First-principles data

In experiments on bulk CsI3 (Pnma), the band gap is 1.79 eV (single crystal). When the cesium triiodide (001) surface in Pnma, no. 62 (5.0 Å thin film) is calculated with PBEsol, the calculated lowest direct bandgap is 2.145 eV.